Computed values

At the r2SCAN meta-GGA level, NaCl-type ZrS shows a formation energy of -1.56 eV/atom.

At the r2SCAN meta-GGA level, MgNi2H4 (#139) shows a density of 4.74 g/cm³, a cohesive energy of 2.95 eV/atom and a states at Fermi level of 0.24 per eV per atom.

According to r2SCAN meta-GGA, Ta3Co3BeP2 (#189) has a magnetic moment of 0.00 μB/atom.

At the HSE06 hybrid DFT level, PbO (#215) shows a calculated band gap of 1.84 eV. Experiment gives PbO (α, P4/nmm) a band gap of 1.96 eV (direct).

According to r2SCAN meta-GGA, Yb5Ag3 (#140) has a magnetic moment of 0.00 μB/atom.

At the r2SCAN+rVV10 level, Cs2KBP2 (#166) shows a volume of 32.2 Å³/atom.

At the DFT-LDA level, NaMnF4 (C2/m) (compare: structure) shows a volume in LDA of 12.15 Å³ per atom, a formation energy in LDA of -2.666 eV per atom and a largest moment on an atom in LDA of 3.06 μB. When NaMnF4 (P21/c) is measured, the volume is 12.78 Å³/atom (diffraction).

At the HSE06 hybrid DFT level, Pb2TiSnO6 (#160) shows a formation energy of -1.85 eV/atom.